Simulation summary

r2SCAN predicts that rock-salt RbH (space group Fm-3m) (-0.75% biaxial strain in the (001) plane) (remark: doubtful: the differences between the cells may be largely numerical noise or rounding) has a me* of 0.48 m_0.
rev-vdW-DF2 gives CuGeAl2Te5 (space group P3m1) (remark: doubtful) an average DOS within approximately ±0.2 eV of the Fermi level of 0.428 states/eV per atom.
r2SCAN predicts that BaPbTi2O6 (space group P4/mmm, no. 123) (remark: doubtful) has a harmonic average of the effective mass of holes over crystal directions of 1.096 m_0.
PBEsol predicts that cubic Ba2BiTaO6 (space group Fm-3m) (+2% uniaxial strain along [111]) has a me* of 0.64 m_0.
PBEsol gives double perovskite Ba2AgO6I (9 GPa) a lattice constant a of 8.220 Å, a calculated density of 7.241 g/cm^3, a mean NN distance of 2.131 Å, a shortest Ba–X distance (X in the first shell) of 2.910 Å, a maximum first-shell bond length around barium of 2.910 Å and a volumetric strain of -6.899 %.
PBE gives Cd6STe5 (space group Cm, no. 8) a me* of 0.06 m_0.
r2SCAN predicts that Ba2AlSbO6 (space group P4/mmm, no. 123) has a me* of 0.29 m_0.
PBEsol predicts that lead titanate (space group Amm2, no. 38) has a calculated energy band gap of 2.17 eV.
r2SCAN predicts that Hf3Zr2N5 (space group I4/mmm) (+4.5% shear strain between [100] and [001]) has an average DOS within approximately ±0.2 eV of the Fermi level of 0.292 states/eV per atom.
PBEsol gives GeSi2N4 (space group Pm, no. 6) (4.5 GPa) a harmonic average of the effective mass of holes over crystal directions of 1.145 m_0.
SevenNet-l3i5 (machine-learned potential) gives L12-ordered CoPd3 a compression modulus of 189 GPa.
PBE+D3(BJ) predicts that CaHgI3 (space group R3c, no. 161) has an average DOS within approximately ±0.2 eV of the Fermi level of 0.466 states/eV per atom.
LDA gives Cu5AuSn2 (space group Amm2) (-0.5% biaxial strain in the (010) plane) an average DOS within approximately ±0.2 eV of the Fermi level of 0.248 states/eV per atom.
r2SCAN gives Ba2CoBiO6 (space group I4/mmm, no. 139) a largest single-site spin moment (m_max) of 2.830 μB.
PBEsol gives trigonal K1.5Na0.5CrO4 (+2% axial strain in the [0001] direction) a ΔE vs. the undeformed cell of 1.058 meV atom⁻¹ and a uniaxial stress (tension positive) of 1.215 GPa.
PW91 gives ordered In0.5Ga0.5P (space group P3m1, no. 156) a volume of 24.0 Å^3/atom.
AM05 predicts that A15-type V3Ge (+2% axial strain in the [111] direction) has a calculated energy band gap of 0.00 eV. Experimentally, unstrained V3Ge (A15, Pm-3n) has a band gap of 0 eV (a metal, no gap).
HSE06@PBE predicts that GaAlAsSb (space group R3m) (-2% biaxial strain in the (10-10) plane) has a calculated energy band gap of 0.96 eV.
PBEsol predicts that ordered In0.25Ga0.75Sb (space group P-4m2, no. 115) (remark: doubtful) has a c13 of 36.40 GPa, a c33 of 74.82 GPa and a c44 of 30.30 GPa.
MACE-MPA-0 (machine-learned potential) predicts that RuNiSi4 (space group R-3m, no. 166) (remark: without LO-TO splitting) has a highest phonon wavenumber at q = 0 (without LO–TO splitting) of 348 cm⁻¹.
SevenNet-0 (machine-learned potential) predicts that B2 ScCu (space group Pm-3m, no. 221) has a volume of 17.2 Å^3/atom. In the lab, ScCu (Pm-3m) shows a volume of 17.26 Å³/atom (diffraction).
HSE06@PBE predicts that Sr2HfZrO6 (space group P4/mmm) has a calculated minimum direct energy gap of 5.454 eV.
PBEsol predicts that zinc-blende ZnSe has a calculated minimum direct energy gap of 1.051 eV. Experimentally, it has a band gap of 2.67 eV (300 K, direct).
PBEsol predicts that Cu2SiO4 (space group I41/amd, no. 141) (-0.75% axial strain in the [001] direction) has a lattice constant a of 5.402 Å, a unit-cell parameter c of 10.07 Å, a calculated density of 4.952 g/cm^3, a mean NN distance of 1.728 Å, a shortest O–X distance (X in the first shell) of 1.648 Å and a maximum first-shell bond length around oxygen of 1.648 Å.
LDA gives ordered Sn0.5Si0.5O2 (space group C2/m, no. 12) a calculated energy band gap of 2.53 eV.
LDA predicts that GeScInSe4 (space group I-4m2) (+3% biaxial strain in the (001) plane) has a calculated energy band gap of 0.00 eV.
GFN1-xTB (tight binding) gives ordered Ga0.5Al0.5P (space group R3m, no. 160) a total-energy difference E − E(ordered P-4m2) of 3.857 meV atom⁻¹.
PBEsol predicts that ZrW3Si4 (space group Pmm2) (+3% shear strain between [001] and [010]) has a mean NN distance of 2.528 Å, a shortest W–X distance (X in the first shell) of 2.461 Å and a maximum first-shell bond length around tungsten of 2.723 Å.
MACE-MPA-0 (machine-learned potential) gives GeSiCSn (space group R3m, no. 160) a volume of 18.8 Å^3/atom.
PBE predicts that L10 AuPd has a calculated energy band gap of 0.00 eV.
MACE-MPA-0 (machine-learned potential) predicts that MgZn2Te3 (space group P63mc, no. 186) (lattice parameters set to CdZn2Te3 values) has a lowest q = 0 optical phonon frequency ν_opt (minus sign if imaginary) of 22.65 cm⁻¹.
HSEsol gives KCl (space group Fm-3m) (on the lattice of RbCl) a calculated energy band gap of 5.80 eV. In experiments on unstrained KCl (rocksalt, Fm-3m), the band gap is 8.4 eV.